Calculated properties

[DFT-LDA] Cl2 In1 N2 V1 [Cm], -1% isotropic strain within the (100) plane: volume per atom = 17.2 Å³ per atom
[DFT (PBEsol)] hexagonal Rb₃Sb, uniaxial strain ε = -3% along [11̄00]: volume per atom = 47.0 Å³ per atom
[DFT (r2SCAN)] ZrGe2SiO8 [P2/m]: volume per atom = 9.9 Å³ per atom
[SevenNet-0+D3(BJ) (machine-learned potential)] In2Ga5N7 [I-4m2], -0.8% biaxial strain in the (001) plane: volume per atom = 12.5 Å³ per atom
[DFT-LDA] 4H-ZnS [P63mc], +0.8% biaxial strain in the (0001) plane: volume per atom = 18.9 Å³ per atom [experimental value: unstrained ZnS (4-layer polytype, P63mc): volume = 19.81 Å³/atom (diffraction)]
[DFT-LDA] ordered Mg₀.₄Cd₀.₆O [Imm2]: volume per atom = 14.0 Å³ per atom
[MACE-MPA-0+D3(BJ) (machine-learned potential)] Hf₂ZrSnS₈ (hafnium zirconium tin sulfide) [P2/m], +3.6% isotropic strain within the (001) plane: volume per atom = 23.0 Å³ per atom
[SevenNet-l3i5 (machine-learned potential)] Pt₅HgP (platinum mercury phosphide) [P4/mmm]: volume per atom = 16.4 Å³ per atom
[DFT (r2SCAN)] TiWCo₄ intermetallic [F4̄3m] (remark: doubtful): volume per atom = 12.3 Å³ per atom
[PET-OMat-S (machine-learned potential)] Pd2GeSi [P21], +2.4% biaxial strain in the (001) plane: volume per atom = 15.6 Å³ per atom
[PET-MAD-S 1.6 (machine-learned potential)] As2 Ge1 S2 Te2 [Cm], under 4 GPa: volume per atom = 24.1 Å³ per atom
[DFT (PBEsol)] TiTaC (titanium tantalum carbide) [Imma]: volume per atom = 13.2 Å³ per atom
[TPSS] BaCaTi₂O₆ (barium calcium titanium oxide) [Amm2]: volume per atom = 12.3 Å³ per atom
[SevenNet-0 (machine-learned potential)] Al5 Co1 Cu1 Ir1 Ru2 [Pm]: volume per atom = 13.1 Å³ per atom
[DFT (PBEsol)] MnCoPtNi intermetallic [Imma], -3% isotropic strain within the (001) plane: volume per atom = 11.6 Å³ per atom
[DFT (PBE)] Ca₂BiTaO₆ (calcium bismuth tantalum oxide) [P4/mmm]: volume per atom = 15.3 Å³ per atom